rhombohedral Sc8Sn3GeSe4 (space group R-3m) by PET-OMAD-S (machine-learned potential) => volume 21.5 Å³ per atom
monoclinic Na2ZrSe3 (space group C2/m) by MACE-MPA-0+D3(BJ) (machine-learned potential) => volume 23.3 Å³ per atom [expt.: volume = 23.81 Å³/atom (diffraction)]
CsPdCl3 (space group Ibam) by PBEsol => volume 31.0 Å³ per atom
hexagonal Ta2MoN3 (space group P-62m) by PET-OMAD-S (machine-learned potential) => volume 11.0 Å³ per atom
Ca2Al7Ga (space group C222) by r2SCAN => volume 20.9 Å³ per atom
tetragonal CrPd2Au (space group P4/mmm) by PBEsol => volume 14.8 Å³ per atom
tetragonal LiSc2Ni (space group P4/mmm) by GAM => volume 18.8 Å³ per atom
tetragonal Zr2TiNbN4 (space group P4mm) by PBEsol => volume 10.9 Å³ per atom
rhombohedral YCsSe2 (space group R-3m) by PBEsol => volume 31.2 Å³ per atom
orthorhombic Ta3Nb2Fe (space group Cmmm) by r2SCAN => volume 16.9 Å³ per atom
Cu3Pd5Sn3 (space group Cm) by r2SCAN => volume 15.6 Å³ per atom
orthorhombic CuGe2As3 (space group Imm2) by LDA => volume 21.3 Å³ per atom